Calculated properties

Calculations on orthorhombic Cd₂SeTe (#21) (ordered, space group P4̄m2) with DFT (r2SCAN) yield an average volume per atom of 32.0 Å3/atom.

Calculations on Hg2SSe (P3m1) (-2.25% biaxial strain in the (0001) plane, other dimensions held) with PBE0 yield a computed direct band gap of 0.687 eV.

With HSE06@PBE, we obtain for CdHgS2 (P3m1) a computed bandgap of 1.16 eV.

Calculations on CrPtO2 (C2/m) with DFT (PBEsol) yield a total magnetic moment per atom of 0.00 μ_B/atom.

Calculations on a sheet of In5SbSe9 (on the lattice of Bi5SbSe9) with LAK yield a CBM depth below vacuum of 4.94 eV.

Calculations on Cs2AgInCl6 double perovskite (Fm-3m) (+3% biaxial strain in the (001) plane) with PBE0@PBE yield a computed bandgap of 2.91 eV.

In experiments on unstrained CaSi2 (layered Zintl phase, R-3m), the highest zone-centre phonon is 415 cm⁻¹ (powder, Raman spectroscopy). With DFT (r2SCAN), we obtain for 3R-CaSi2 (R-3m) (+2.4% biaxial strain in the (0001) plane) (remark: without LO-TO splitting) a highest phonon wavenumber at q = 0 (without LO–TO splitting) of 394 cm-1.

With DFT (PBE), we obtain for tetragonal Fe₂PtNi₅ (#123) a total magnetic moment per atom of 1.19 μ_B/atom.

With DFT (r2SCAN), we obtain for ZrTi2N3 (Immm) (-3% biaxial strain in the (001) plane) a first-shell N bond distance (max.) of 2.232 Å and a lattice strain Δd/d0 of the (001) planes of 2.081 %.

In experiments on PbTiO3 (P4mm) at ambient pressure, the volume is 12.68 Å³/atom (298 K, diffraction). With SCAN, we obtain for cubic PbTiO₃ (lead titanate) (#221) (external pressure of 20 GPa) an average volume per atom of 11.2 Å3/atom.

With DFT (LDA), we obtain for trigonal Mn₂NCl (#156) (biaxially strained by -1.2% in the (0001) plane) a computed bandgap of 0.00 eV.

With DFT (PBE), we obtain for rhombohedral In₃NO₃ (#166) a ρ of 6.824 g cm⁻³, a mean distance to the closest neighbouring atom of 2.144 Å, an a-axis length of 6.503 Å, a c-axis lattice parameter of 16.20 Å and a first-shell ⟨d⟩ at the In site of 2.215 Å.

With HSE03, we obtain for InSbNAs (R3m) a computed direct band gap of 0.851 eV.

With revPBE+D3(BJ), we obtain for Li2AgBi (Cmcm) a computed bandgap of 0.16 eV.

Calculations on orthorhombic HfW₂TiO₈ (#65) (+0.5% [001] uniaxial strain) with DFT (PBEsol) yield an average volume per atom of 11.3 Å3/atom.

With r2SCAN+rVV10, we obtain for a nanosheet of Cr₂IBr₅ (+2% equibiaxial in-plane strain) (remark: doubtful) an IP of 6.79 eV.

With PET-OMAD-S (machine-learned potential), we obtain for cubic Si₇Ge (#215) an average volume per atom of 20.3 Å3/atom.

With DFT (PBEsol), we obtain for monoclinic SnGe₂O₆ (#5) (biaxially strained by +1% in the (010) plane) an average volume per atom of 14.9 Å3/atom.

Calculations on hexagonal HfSiO₄ (hafnium silicate) (#187) with HSE06@PBE yield a computed direct band gap of 6.381 eV.

Calculations on Ga5AlP6 (P3m1) with PET-OMat-S (machine-learned potential) yield an average volume per atom of 20.9 Å3/atom.

Calculations on cinnabar-type mercuric oxide with DFT (LDA) (remark: without LO-TO splitting) yield a highest phonon wavenumber at q = 0 (without LO–TO splitting) of 562 cm-1.

Calculations on ZrGeO4 (P21) with DFT (r2SCAN) yield a CBM effective mass of 0.58 mₑ.

Experimentally, W (Im-3m) has a shear modulus of 152 GPa (bcc), a Young's modulus of 400 GPa (bcc), a C11 of 502 GPa (single crystal, 298 K) and a C12 of 205.8 GPa (single crystal, 293 K, ultrasonic). Calculations on cubic W (tungsten) (#229) with revPBE yield a mean density of states in a window of roughly ±0.2 eV centred on EF of 0.443 states/eV per atom, an avg. Fermi velocity vF of 7.919 10⁵ m/s, a GH of 145.9 GPa, an E_VRH of 377.6 GPa, a c11 of 514.0 GPa and a c12 of 201.1 GPa.

Measurements on Sn (Fd-3m) at ambient pressure find a volume of 34.19 Å³/atom (diffraction). Calculations on gray tin (tin) (external pressure of 2 GPa) with PET-OMAD-S (machine-learned potential) yield an average volume per atom of 33.2 Å3/atom.